Calculated properties

GGA-PBEsol predicts that monoclinic AuCu$_3$Sn$_4$ (C2/m) has a volume of 19 Å3/atom.
In experiments on unstrained Te (crystalline tellurium, P3121), the highest zone-centre phonon is 142 cm⁻¹ (Raman scattering). SevenNet-l3i5 (machine-learned potential) gives trigonal Te (P3$_2$21) (uniaxial strain ε = +0.8% along [1-100]) (remark: without LO-TO splitting) a highest Γ-point phonon frequency of 101 cm-1.
PBE0@PBE gives PbBPF10 (P-62m) a calculated E$_{gap}$ of 8.8 eV.
GGA-PBEsol predicts that tetragonal TiNbN$_2$ (P4/mmm) (uniaxial strain ε = +1.6% along [001]) has a lattice parameter a of 3.037 Å, a c-axis length of 4.359 Å, a crystallographic density D$_x$ of 6.971 g/cc, a mean nearest-neighbour distance of 2.147 Å, a minimum distance from Ti to its nearest neighbors of 2.147 Å and a longest Ti bond length in the first coordination shell of 2.180 Å.